Simulation summary

Task: estimate the r2SCAN+rVV10 result for Rb2MgNiBr6 [#164].
Answer: mass density 4.24 g/cm³, signed distance to the hull of all other phases (positive above) 19 meV per atom and atomization energy per atom 3.25 eV atom⁻¹

Task: estimate the r2SCAN linear response result for LaMoO3 [#167].
Answer: magnon band width W_mag (linear-response method) 169 meV, θ_CW (linear response) -755 K and spin-wave velocity (linear response) 60.2 km s⁻¹

Q: What does r2SCAN meta-GGA give for delafossite-type CuTaN2?
A: The O2 uptake by weight in the first reaction step is 5.9 %.

Task: estimate the r2SCAN+rVV10 result for MgSn2F6 [#156].
Answer: net spin moment 0.00 μB/atom

Task: estimate the r2SCAN+U result for BaFeO3 [#140].
Answer: largest atomic magnetic moment 3.52 μ_B, μ_0M 0.75 T and magnitude of the spin polarization at the Fermi level 66 %
In the lab, BaFeO3 (cubic perovskite, Pm-3m) shows a saturation moment per atom of 0.7 μB (powder, in a saturating field, magnetisation).

Q: What does r2SCAN+rVV10 give for Sr2CrSbO6 [C2/m]?
A: The net spin moment is 0.00 μB/atom.

Q: What does r2SCAN+rVV10 give for Ag2Sn2Te3 [#166]?
A: The volume per atom is 28.4 Å³ per atom.

Q: What does r2SCAN+rVV10 give for RbRuO2F2 [P4/mmm]?
A: The largest atomic magnetic moment is 0.71 μ_B, the μ_0M is 0.00 T, the magnitude of the spin polarization at the Fermi level is 0.0 % and the lowest energy among non-FM spin configurations, referenced to FM is -20 meV per magnetic atom.

Q: What does r2SCAN meta-GGA give for K2Ba4W2O11 [P1]?
A: The calculated direct gap E_g^dir is 3.67 eV.

Q: What does r2SCANh give for Tl3SbS3 [#160]?
A: The net spin moment is 0.00 μB/atom.

Task: estimate the r2SCAN+rVV10 result for Cu2MgBr4 [#111].
Answer: mass density 4.41 g/cm³ and atomization energy per atom 3.15 eV atom⁻¹

Task: estimate the r2SCAN meta-GGA result for MnCr3S6 [R3].
Answer: volume per atom 17.4 Å³ per atom

Task: estimate the GGA-PBE result for Cs2Ag2HfTe4 [#132].
Answer: net spin moment 0.00 μB/atom

Task: estimate the GGA-PBE result for Li3Sb [#225].
Answer: ΔH_f -0.64 eV atom⁻¹

Q: What does r2SCAN meta-GGA give for Cs6FeCrS6 [Cm] (remark: the magnetic order is undecided)?
A: The net spin moment is 0.00 μB/atom.

Q: What does r2SCAN meta-GGA give for WIrB [Pnma]?
A: The G is 133.8 GPa and the elastic modulus is 357 GPa.